Simulation summary

When a nanosheet of lead monoselenide (both in-plane lattice constants changed by -2%) is calculated with LAK, the E_vac − E_VBM is 4.21 eV.
We ran DFT (PBE) on Zr6IrNi6Al16 in Fm-3m and found that its maximum atom-resolved spin moment is 0.000 Bohr magnetons.
When GeSc2Se2Te2 in I-4m2 (-0.8% biaxial strain in the (001) plane) is calculated with DFT (PBEsol), the unit-cell parameter a is 5.544 Å, the lattice parameter c is 11.43 Å, the ρ is 5.444 g/cm³, the average distance from each atom to its closest neighbor is 2.757 Å, the shortest Ge–X distance (X in the first shell) is 2.775 Å and the maximum distance from Ge to its first-shell neighbors is 2.893 Å.
When BiGaO3 in No. 74 is calculated with SevenNet-l3i5 (machine-learned potential) (remark: without LO-TO splitting), the maximum zone-center phonon frequency (no LO-TO splitting) is 631 cm-1.
When SnSc2Te4 in No. 119 is calculated with DFT (PBEsol), the formation enthalpy is -0.84 eV per atom.
We ran DFT (PBE) on BIT in No. 12 (under biaxial strain of -0.8% in the (001) plane) and found that its electron effective mass m* is 0.54 m_0.
When ordered W0.5Mo0.5 in No. 65 (under biaxial strain of -2.4% in the (001) plane) is calculated with DFT (PBE), the lowest zone-center optical phonon frequency (negative if imaginary) is 139.1 cm-1.
We ran CHGNet 0.3.0 (machine-learned potential) on Ta3VO8 in P2/m (-2% biaxial strain in the (001) plane) and found that its mean atomic volume is 12.1 Å³ per atom.
We ran DFT (PBE) on TiSi3O8 in Immm and found that its ρ is 4.129 g/cm³, its average distance from each atom to its closest neighbor is 1.798 Å, its unit-cell parameter a is 5.552 Å, its lattice constant b is 6.081 Å, its lattice parameter c is 6.196 Å and its Ti-site bond length averaged over the 6 nearest neighbours is 1.931 Å.
We ran r2SCAN meta-GGA on KLaTi2O6 in No. 123 (remark: doubtful) and found that its orientationally averaged effective hole mass (harmonic average) is 1.355 m_0.
We ran SCAN on R-phase bismuth iron oxide (at 4 GPa) and found that its maximum atom-resolved spin moment is 3.951 Bohr magnetons. Experiment gives BiFeO3 (R3c) at ambient pressure an ordered moment of 3.75 μB (for Fe).
We ran r2SCAN meta-GGA on Zn3Se2Te in No. 164 (using the Sn3Se2Te cell parameters) and found that its mean density of states in a window of roughly ±0.2 eV centred on EF is 0.325 states/eV per atom.
When RbIn3Se2 in No. 191 is calculated with PET-OMAD-S (machine-learned potential), the Voigt–Reuss–Hill shear modulus is 4.99 GPa, the Young's modulus (Voigt–Reuss–Hill average) is 14.16 GPa and the Hill-averaged Poisson ratio is 0.418.
We ran MS2 on CrMoC in No. 156 (using the HfMoC cell parameters) (remark: doubtful) and found that its magnetic moment per atom is 0.52 μB/atom.
We ran WC on ordered Zn0.5Hg0.5Te in No. 115 (under biaxial strain of +1% in the (001) plane) and found that its total energy per atom referenced to zero strain is 0.792 meV atom⁻¹ and its average in-plane stress (tensile positive) is 0.489 GPa.
We ran PBE+D3(BJ) on tetragonal silicon(IV) sulfide in No. 122 (under biaxial strain of +1.5% in the (001) plane) (remark: without LO-TO splitting) and found that its maximum zone-center phonon frequency (no LO-TO splitting) is 549 cm-1. Experiment gives unstrained SiS2 (bulk chain structure of edge-sharing tetrahedra, Ibam) a highest zone-centre phonon of 630 cm⁻¹ (Raman).